DFT results

HgZnCl4, sheet, +0.75% uniaxial strain in its plane, at right angles to a shortest lattice vector by HSE06@PBE → ionization potential (IP) 8.43 eV
Sr2SbTaO6 (I4/m), on the lattice of Ca2SbTaO6 by PBE → mean nearest-neighbour distance 2.120 angstrom, mean distance d_avg of the 4 nearest atoms from the Sr site 2.554 angstrom
ordered Pd2Ge0.5Sn0.5 (P-6m2, no. 187) by LDA (remark: doubtful: it includes the strain energy of another functional's geometry) → formation energy per atom -0.45 eV/atom
Co2NiSi6 (C2/c, no. 15) by GFN1-xTB (tight binding) → ΔE vs. Immm order 0.281 meV per atom
GeSb2S4, two-dimensional crystal, fixed GeSb2Se4 cell by LDA (remark: doubtful) → work function 5.44 eV
IrPb (Pm-3m, no. 221) by MS2 (remark: doubtful: it includes the strain energy of another functional's geometry) → formation energy per atom 0.61 eV/atom
Pb (Im-3m) by PBEsol → D_calc 11.51 g/cc, mean nearest-neighbour distance 3.387 angstrom, cell parameter a 3.910 angstrom, mean distance d_avg of the 8 nearest atoms from the Pb site 3.387 angstrom [experiment: Pb (Fm-3m): density = 11.34 g/cm³ (cast)]
TiNi (P-6m2, no. 187) by EAM (force field) → volume 14.5 Å³/atom [experiment: TiNi (P21/m): volume = 13.69 Å³/atom (diffraction)]
Ga4P2AsSb (Cm, no. 8) by HSE06 → computed direct band gap 0.871 eV
MnAl2O4 spinel (Fd-3m, no. 227), fixed MnFe2O4 cell by PBEsol → largest local spin magnetic moment μ_spin 4.354 μ_B [experiment: unstrained MnAl2O4 (cubic, Fd-3m): ordered moment = 3.91 μB (for Mn, 4.2 K)]
Sn3Si4Ge7 (R3m) by PBE → cell parameter a 4.144 angstrom, c-axis length 71.20 angstrom, D_calc 4.595 g/cc, mean nearest-neighbour distance 2.496 angstrom, minimum first-shell coordination distance d_min of Si 2.415 angstrom, distance from Si to its farthest first-shell neighbor 2.505 angstrom
Sn2PbSi5 (Cmm2), +2% biaxial strain in the (001) plane by rSCAN → density of states within about 0.2 eV of the Fermi energy 0.038 states/eV per atom
In3AlSb4 (Pmm2), -1.5% biaxial strain in the (100) plane by SevenNet-0 (machine-learned potential) → energy relative to the unstrained structure 2.800 meV per atom, average in-plane stress (σ_xx + σ_yy)/2 (tensile > 0) -0.852 GPa
Ba2HgB2O6 (R-3m, no. 166), under 12 GPa pressure by PBE → volume change -11.99 %
Cs2InTlH6 (Fm-3m, no. 225) by r²SCAN (remark: doubtful: it includes the strain energy of another functional's geometry) → formation energy per atom -0.08 eV/atom
Au3Sn (Pm-3m, no. 221) by WC → formation energy per atom -0.05 eV/atom
ZrTi2Zn2Sn2 (Fmmm, no. 69) by PBE → volume 18.7 Å³/atom
Sc2Ga2AlN5 (I4mm, no. 107) by PBEsol (remark: doubtful: it includes the strain energy of another functional's geometry) → formation energy per atom -1.33 eV/atom
Ga2S2Se (P-3m1, no. 164), under 2 GPa pressure by PBE → density of states within about 0.2 eV of the Fermi energy 0.439 states/eV per atom
Ga8N5As3 (P3m1, no. 156), fixed Ga8N5P3 cell by rev-vdW-DF2 → computed energy gap 0.00 eV
MnGe3Te4 (Cmmm, no. 65) by PBE → formation energy per atom -0.07 eV/atom
CrNi3 (R-3m) by BLYP (remark: doubtful) → net magnetization 0.20 Bohr magnetons per atom
FeCo3S8 (R-3, no. 148) by LAK → net magnetization 0.25 Bohr magnetons per atom
AlAsS2Se2 (P-4, no. 81) by PBE+D3(BJ) → cell parameter a 6.097 angstrom, c-axis length 8.394 angstrom, D_calc 3.448 g/cc, mean nearest-neighbour distance 2.288 angstrom, minimum first-shell coordination distance d_min of Al 2.277 angstrom, distance from Al to its farthest first-shell neighbor 2.416 angstrom